oxygen in Cmcm; r2SCAN+D4; calculated band gap 1.27 eV
CdZn3Pd3Ba3Si2 in Cm; r²SCAN; density of states within about 0.4 eV of the Fermi energy 0.539 states/eV per atom
BaSrCu2S2F2 in P4mm, +1.2% shear strain between [110] and [001]; HSE; calculated minimum direct band gap 2.902 eV
GaPd2Ba in R-3m; PBEsol+DMFT; maximum long-time d-shell magnetic moment in the paramagnetic phase 0.009 μB; largest equal-time local magnetic moment of any d shell 0.599 μB; quasiparticle mass enhancement 1.006
RbZnAs in P63/mmc, on the lattice of KZnAs; HSE; calculated band gap 1.26 eV
Ga2AlNi3Fe3Ta3 in Imm2; GGA-PBEsol; net magnetization 0.33 μB per atom
PdCsO6I in P312; DD-RSH-CAM; calculated minimum direct band gap 5.239 eV
CdPb4STe4 in R-3m, uniaxially strained by +2% along [1-100]; HSE; calculated band gap 0.92 eV
Pt3Nb in I4/mmm; r²SCAN; density of states within about 0.2 eV of the Fermi energy 0.477 states/eV per atom; ⟨vF⟩ 4.930 10⁵ m/s; Drude plasma energy ħω_p averaged over directions 4.677 eV; in-plane Drude plasma frequency 4.587 eV; Drude plasma energy ħω_p along the c axis 4.852 eV; directionally averaged resistivity–mean free path product 12.57 10⁻¹⁶ Ω m²
Mg5Ba3Ge4 in P-43m; GGA-PBEsol; maximum zone-centre vibrational frequency of the computational cell 219.7 cm⁻¹
Al3As2P in Imm2; N12 (remark: without LO-TO splitting); highest Γ-point phonon frequency 429 cm⁻¹
CsHBrI in Pm; GGA-PBEsol; B0 8 GPa
CuBa2O2F2 in I4/mmm; GGA-PBEsol; E_f -2.64 eV per atom
iron platinum in P4/nmm; DFT-LDA; volume per atom 13.0 Å^3/atom; vs measured: FePt (P4/mmm): volume 13.70 Å³/atom (diffraction)
GaAgTa in P4/nmm, at the lattice parameters of VAgGa; vdW-DF2; density of states within about 0.2 eV of the Fermi energy 0.594 states/eV per atom
thallium aluminum molybdate in P-3m1, at the lattice parameters of CsAlMo2O8; LDA+U; calculated minimum direct band gap 4.281 eV
In2AlGaN3As in Cm; r²SCAN (remark: without LO-TO splitting); highest Γ-point phonon frequency 576 cm⁻¹
Pt5TiP in P4/mmm; r²SCAN; basal-plane ρe-ph at 300 K 54.45 μΩ cm; c-axis electron-phonon resistivity at 300 K 96.55 μΩ cm; e-ph coupling constant 0.423; electron mean free path at 300 K 3.498 nm
SnZn3CdO6 in R3m; SevenNet-0+D3(BJ) (machine-learned potential) (remark: without LO-TO splitting); highest Γ-point phonon frequency 578 cm⁻¹
B8 baria; r2SCAN-L; volume per atom 20.5 Å^3/atom
Sr5BaS2Se4 in C2/m; r²SCAN; E_f -2.40 eV per atom
Cs3TlF4 in R3m; optB88-vdW; lowest zone-centre optic mode frequency (negative when imaginary) 33.28 cm⁻¹
AuSrGe3 in I4mm; r²SCAN; volumetric mass density 7.698 g/cm3; mean nearest-neighbour distance 2.742 Å; cell length a 4.598 Å; lattice constant c 10.26 Å; d_avg (Ge site to first-shell neighbours) 2.639 Å
HfCs2Br5I in I4mm, uniaxially strained by -2% along [110]; GGA-PBEsol (remark: without LO-TO splitting); highest Γ-point phonon frequency 197 cm⁻¹
strontium dioxide in C2/c, -1.5% (001) biaxial strain; AM05; calculated band gap 2.71 eV
Au2Ni3Sn2 in R-3m; GGA-PBEsol; elastic stiffness constant C33 217.9 GPa; elastic stiffness constant C44 29.07 GPa; VRH Poisson's ratio 0.383; longitudinal acoustic velocity (polycrystalline average) 4.024 km s⁻¹; speed of sound (shear waves, polycrystal) 1.750 km s⁻¹; θD from elastic constants 236.4 K
CdSr2O3 in P-3m1; HSE; cell length a 3.557 Å; lattice constant c 8.513 Å; volumetric mass density 5.976 g/cm3; mean nearest-neighbour distance 2.477 Å; mean Cd–neighbor distance (6 nearest neighbors) 2.426 Å
Ba4SeS2Te in Pmmm, +0.5% uniaxial strain along [001]; N12; volume per atom 35.8 Å^3/atom
IrCu in P4mm; GGA-PBEsol; in-plane ρλ product 7.352 10⁻¹⁶ Ω m²; ρλ product along [001] 14.91 10⁻¹⁶ Ω m²; VRH Poisson's ratio 0.315; longitudinal acoustic velocity (polycrystalline average) 4.850 km s⁻¹; speed of sound (shear waves, polycrystal) 2.523 km s⁻¹; θD from elastic constants 358.8 K
CdHgZn2Te2Se2 in Cm; TASK; electron band mass 0.11 m_0
Ga2SSe2 in Imm2; PET-OMAD-S (machine-learned potential) (remark: without LO-TO splitting); highest Γ-point phonon frequency 374 cm⁻¹
CuIrLi4 in I422; LAK (remark: doubtful: it includes the strain energy of another functional's geometry); E_f -0.05 eV per atom